Compound  Symmetry  Theory  Remark  V/N [A^3/atom]  experiment
Rh6 Ta7  No. 166  PET-MAD-S 1.6 (machine-learned potential)  -  16  -
Ga1 In2 Sb3  No. 44  r2SCAN  -  33  -
Au1 In2 Pd1  No. 225  r2SCAN  -  19  -
WNi3  I4/mmm  r2SCAN  -  12  -
V2AuS4  Imm2  PBEsol  -  18  -
N1 Ni1 Si1 Sr1  No. 129  SevenNet-0 (machine-learned potential)  doubtful: it relaxed to a cell whose proportions differ from the given one's by over 8%  16  -
C1 N3 Nb3 W1  No. 156  r2SCAN+D3(BJ)-ATM  -  11  -
As3 Bi1 Se6  No. 11  PBEsol  -  25  -
Fe1 O4 Rb2 Tl1  No. 82  MACE-MPA-0+D3(BJ) (machine-learned potential)  not the ground state  19  -
Al1 Ga2 In1 P4  No. 156  PBEsol  -  21  -
Ni1 Ta1 Ti2  No. 123  r2SCAN  -  16  -
IrPdSi2  Pmc21  MACE-MPA-0 (machine-learned potential)  -  15  -
Br2 Cl4 Cs1 Rb1 Ru1  No. 119  PBEsol  -  29  -
Al4 Ni2 Ta1 Ti1  No. 25  PBEsol  -  14  -
Cu2 S3 Si1  No. 43  PBEsol  -  17  -
Ca1 O3 Zr1  No. 148  rigid-ion Morse (force field)  -  14  Ca1 O3 Zr1 (Pm-3m): volume 12.99 Å³/atom (diffraction)
Cu1 Ga3 P2 S2  No. 115  PBEsol  -  19  -
AcZnPO  P4/nmm  SevenNet-l3i5 (machine-learned potential)  -  18  -
Ba2CaRuSe6  C2/m  PBEsol  -  27  -
N1 P1 Sr2 Zn1  No. 11  PET-OMAD-S (machine-learned potential)  -  21  -
Pb1 Te3  No. 129  PET-OMAD-S (machine-learned potential)  -  32  -
GeSSe  Pccm  r2SCAN+D3(BJ)  -  28  -
In5 Sb2 Sc1 Te4  No. 1  SevenNet-l3i5 (machine-learned potential)  -  30  -
ordered Sr₀.₂Ca₀.₈O  No. 12  HSE06  -  14  -